First-principles data

Compound & Symmetry & Case & Theory & Remark & Result & experimental value \\
\hline
MnCoGa2 & I4/mmm & -1.5% uniaxial strain along [001] & PBEsol & - & lattice constant a 3.898 Å; lattice constant c 6.507 Å; density 8.509 g/cm³; mean distance to the nearest neighbour 2.539 Å; shortest distance from Co to its first shell of neighbours 2.539 Å; longest distance from Co to its first shell of neighbours 2.756 Å & - \\
MgZn3O4 & Cm & +1% uniaxial strain along [001] & PBE & - & volume 12.3 Å³/atom & - \\
CdCuCl$_4$ & I$\bar{4}$ & - & PBEsol & - & net magnetic moment 0.17 μB/atom & - \\
SnCd$_4$S$_4$Se & I$\bar{4}$m2 & - & PBE+D3+SOC & doubtful: it includes the strain energy of another functional's geometry & formation energy -0.58 eV/atom & - \\
2H-WSe2 & P63/mmc & -1.5% biaxial strain in the (0001) plane & GFN1-xTB (tight binding) & - & energy relative to the unstrained cell 5.488 meV/atom; mean in-plane stress, positive in tension -3.189 GPa & - \\
In5AlN6 & P-4m2 & +2.25% biaxial strain in the (001) plane, other dimensions held & r²SCAN & - & mean distance to the nearest neighbour 2.136 Å; shortest distance from N to its first shell of neighbours 1.984 Å; longest distance from N to its first shell of neighbours 2.194 Å & - \\
Sr$_2$LaNbO$_6$ & Pmm2 & - & PBE & doubtful: it includes the strain energy of another functional's geometry & formation energy -2.87 eV/atom & - \\
PbSe & - & atomically thin sheet, lattice fixed to that of SnSe & r²SCAN & doubtful: it relaxed to a cell whose proportions differ from the given one's by over 8% & ionization energy 4.40 eV & - \\
ordered AlSe$_{0.75}$S$_{0.25}$ & P3m1 & - & PET-OMat-S+D3(BJ) (machine-learned potential) & - & volume 23.7 Å³/atom & - \\
TaReSi & Ima2 & - & r²SCAN & doubtful: a label or description may not fit the structure that was computed & longest distance from Re to its first shell of neighbours 3.039 Å & - \\
BaNb$_2$V$_2$O$_{11}$ & R$\bar{3}$m & - & PBE+U & - & lattice constant a 5.650 Å; lattice constant c 28.54 Å & - \\
Ba$_2$PbTiO$_6$ & P4mm & - & SevenNet-0 (machine-learned potential) & - & volume 15.1 Å³/atom & - \\
rock-salt NaI & - & uniaxially strained by -3% along [111] & PBEsol & - & calculated band gap 3.49 eV & unstrained NaI (Fm-3m): band gap 5.9 eV \\
MgZnO2 & R-3m & - & PBE & - & volume 10.1 Å³/atom & - \\
KMgBi & P4/nmm & - & GW (G0W0@PBE) & - & calculated smallest direct gap 0.942 eV & band gap 0.02 eV (single crystal, 5.2 K, scanning tunnelling spectroscopy) \\
Ti$_4$In$_2$CO & P$\bar{3}$m1 & - & MACE-MPA-0 (machine-learned potential) & - & formation energy -1.04 eV/atom & - \\
ZrSeTe & R3m & - & PBE+D3(BJ) & - & mean Fermi velocity 2.274 10⁵ m/s & - \\
antifluorite Rb$_2$S & - & - & LDA & - & calculated smallest direct gap 2.491 eV & - \\
SnReSe$_2$Te$_2$ & Pm & at 4.5 GPa & r2SCAN+rVV10 & - & lattice constant a 5.716 Å; lattice constant b 3.428 Å; lattice constant c 7.228 Å; density 8.467 g/cm³; mean distance to the nearest neighbour 2.586 Å; shortest distance from Sn to its first shell of neighbours 2.740 Å & - \\
SrZnH$_4$ & P4/mmm & - & PBE+rVV10L & - & density of states within about 0.2 eV of the Fermi level 0.120 states/eV per atom & - \\
Cu$_2$SbBr & P3m1 & at 2 GPa & PBE+D3(BJ) & - & lattice constant a 3.939 Å; lattice constant c 19.83 Å; density 6.147 g/cm³; mean distance to the nearest neighbour 2.440 Å; shortest distance from Cu to its first shell of neighbours 2.361 Å; longest distance from Cu to its first shell of neighbours 3.015 Å & - \\
Si$_2$GeO$_6$ & C222 & biaxially strained by +2% in the (010) plane & LDA & - & volume 14.7 Å³/atom & - \\
Cu2O & Pn-3m & - & PBEsol+SOC & - & calculated band gap 0.47 eV & band gap 2.1 eV (direct) \\
SrPt$_2$As$_2$ & P4/nmm & uniaxially strained by +1.5% along [100] & PBE & - & lattice constant c 9.892 Å; density 10.11 g/cm³; mean distance to the nearest neighbour 2.702 Å; shortest distance from As to its first shell of neighbours 2.523 Å; longest distance from As to its first shell of neighbours 2.629 Å; mean transverse strain -0.540 % & - \\